## F8Pd3 [C2/m]
r2SCAN results
density: 5.02 g/cm³
energy above competing phases: 27 meV/atom
cohesive energy: 3.19 eV/atom

## lithium ozonide (LiO3) [Cm]
r2SCAN results
volume: 9.4 Å³ per atom
experiment: LiO3 (Imm2): volume = 9.78 Å³/atom (diffraction)

## pyrochlore nickel trifluoride
r2SCAN+U results
net magnetic moment: 0.25 μB per atom

## CdO3Tc [Pnma]
r2SCAN results
formation energy: -1.52 eV per atom